DFT results

| compound | symmetry | experiment | theory | result |
|---|---|---|---|---|
| o-Ni<sub>4</sub>B<sub>3</sub> | - | a = 11.954, b = 2.982, c = 6.568 Å (diffraction, on the paper's own axes) | HSE06+D3 | unit-cell parameter a 11.715 angstrom; lattice parameter b 2.928 angstrom; length of lattice vector c 6.433 angstrom |
| rock-salt BaSe | Fm-3m | a = 6.6 Å | PBE0 | unit-cell parameter a 6.636 angstrom |
| PdSe | P42/mbc | a = 11.565, c = 6.998 Å | rVV10 | unit-cell parameter a 11.900 angstrom; length of lattice vector c 7.168 angstrom |
| TmPt3 | Pm-3m | a = 4.042 Å (ordered Cu3Au type) | SCAN | unit-cell parameter a 4.018 angstrom |
| A15 Mo<sub>3</sub>Ga | Pm-3n, #223 | a = 4.938 Å (35 K, diffraction) | r2SCAN-L | unit-cell parameter a 4.957 angstrom |
| HoB2 | P6/mmm | a = 3.281, c = 3.813 Å (AlB2 type, polycrystal, X-ray diffraction) | PBE+D3 | unit-cell parameter a 3.252 angstrom; length of lattice vector c 3.804 angstrom |
| ferberite (FeWO<sub>4</sub>) | - | a = 4.742, b = 5.722, c = 4.971 Å (synchrotron powder XRD, on the paper's own axes) | PBE | unit-cell parameter a 4.724 angstrom; lattice parameter b 5.735 angstrom; length of lattice vector c 4.978 angstrom; unit-cell angle β 89.30 degrees |
| C15 SmRh<sub>2</sub> | - | a = 7.539 Å (MgCu2 type) | rev-vdW-DF2 | unit-cell parameter a 7.554 angstrom |
| Tl2Ba2CaCu2O8 | I4/mmm | a = 3.855, c = 29.318 Å (single crystal, single-crystal X-ray diffraction) | r2SCAN | unit-cell parameter a 3.846 angstrom; length of lattice vector c 29.985 angstrom |
| ZrGeTe<sub>4</sub> | Cmc2<sub>1</sub>, #36 | a = 3.986, b = 15.95, c = 11.021 Å (orthorhombic layered, single crystal XRD, on the paper's own axes) | revPBE+D3 | unit-cell parameter a 3.934 angstrom; lattice parameter b 15.347 angstrom; length of lattice vector c 10.846 angstrom |
| zircon-type YVO<sub>4</sub> | - | a = 7.123, c = 6.291 Å (zircon) | vdW-DF-cx | unit-cell parameter a 7.120 angstrom; length of lattice vector c 6.265 angstrom |
| rock-salt VN | Fm-3m, #225 | a = 4.134 Å (NaCl type) | revPBE+D3 | unit-cell parameter a 4.059 angstrom |
| Ca5(BO3)3F | Cm | a = 8.129, b = 16.051, c = 3.539 Å (diffraction structure determination, on the paper's own axes) | r2SCANh | unit-cell parameter a 8.111 angstrom; lattice parameter b 16.020 angstrom; length of lattice vector c 3.529 angstrom; unit-cell angle β 100.77 degrees |
| B2 PdAl | - | a = 3.03 Å (B2, phase stable above 700 C) | rev-vdW-DF2 | unit-cell parameter a 3.061 angstrom |
| tetragonal ZrO<sub>2</sub> | - | a = 5.11 Å (tetragonal, face-centred fluorite-type cell) | r2SCAN | unit-cell parameter a 3.601 angstrom; length of lattice vector c 5.228 angstrom |
| CeSi | Pnma | a = 8.301, b = 3.966, c = 5.965 Å (295 K, neutron powder diffraction, on the paper's own axes) | r2SCAN+D4 | unit-cell parameter a 8.283 angstrom; lattice parameter b 3.934 angstrom; length of lattice vector c 5.936 angstrom |